Computed values

Calculations on Mo2Ni3Ag3 in Pm with revTPSS (remark: doubtful: it includes the strain energy of another functional's geometry) yield a formation energy of 0.40 eV per atom.
Calculations on TaNi3GeSi3 in Pm, no. 6 (-0.75% (001) biaxial strain) with DFT-PBEsol yield a longest distance from Ge to its first shell of neighbours of 2.879 Å and a strain normal to the (001) plane of 0.793 %.
Calculations on Li2NbOsO6 (lithium niobium osmium oxide) in R3, no. 146 (+2.4% biaxial (0001) strain at constant perpendicular cell length) with PBE+rVV10L yield a density of states within about 0.2 eV of the Fermi level of 0.553 states/eV per atom.
With HSE06@PBE, we obtain for La3YO6 (lanthanum yttrium oxide) in Pm, no. 6 a calculated smallest direct gap of 5.756 eV.
With DFT (LDA), we obtain for MnP-type NiSi in Pnma (-1.5% biaxial strain in the (100) plane, other dimensions held) a calculated band gap of 0.00 eV. When unstrained NiSi (Pnma) is measured, the band gap is 0 eV (metallic, no gap).
Calculations on a sheet of GaTe (-1% biaxial strain in its plane) with DFT-r2SCAN yield an electron affinity of 3.67 eV.
Calculations on ZrNbSiN in R3m with DFT (LDA) yield a lattice constant a of 3.242 Å, a lattice constant c of 18.69 Å, a density of 6.623 g/cm³ and a mean distance to the nearest neighbour of 2.302 Å.
With PET-OMat-S (machine-learned potential), we obtain for intermetallic IrNi in P4/mmm, no. 123 (cell parameters taken from CoNi) an elastic constant C44 of 281.3 GPa, a Poisson's ratio (Hill average) of 0.326, a longitudinal speed of sound in a polycrystal of 6.851 km/s, a transverse speed of sound in a polycrystal of 3.481 km/s and an elastic Debye temperature of 525.0 K.
Calculations on Hf2S (hafnium sulfide) in P63/mmc, no. 194 with DFT-PBE yield a lattice constant a of 3.382 Å, a lattice constant c of 11.79 Å, a density of 11.06 g/cm³, a mean distance to the nearest neighbour of 2.628 Å, a shortest distance from Hf to its first shell of neighbours of 2.628 Å and a longest distance from Hf to its first shell of neighbours of 2.628 Å. Measurements on Hf2S (P63/mmc) find a = 3.37, c = 11.79 Å (X-ray diffraction) and a density of 11 g/cm³ (x-ray).
With PET-OMat-S (machine-learned potential), we obtain for HfTiAl3C4 in P-6m2 an elastic constant C44 of 153.8 GPa.
Calculations on Li3Ga3NbO8 (lithium gallium niobium oxide) in R-3m, no. 166 with MACE-MPA-0 (machine-learned potential) yield a bulk modulus of 99 GPa.
Calculations on zinc-blende CuCl in F-43m with DFT-r2SCAN yield a volume of 19.2 Å³ per atom. Experiment gives it a volume of 19.90 Å³/atom (diffraction).
With PBE+D3(BJ), we obtain for t-Te a volume of 32.1 Å³ per atom. In the lab, it shows a volume of 34.00 Å³/atom (diffraction).
Calculations on Sn2S3Se in Cm (Cm order with 38% unlike pairs) with PBE+D3(BJ) yield a volume of 23.4 Å³ per atom.
With revPBE, we obtain for CsCuF2 (cesium copper fluoride) in R-3m, no. 166 (remark: doubtful) a hole mass (harmonic mean over directions) of 5.774 m_e.
Calculations on an atomically thin sheet of GeTe with DFT-HSE06 yield a calculated smallest direct gap of 1.160 eV.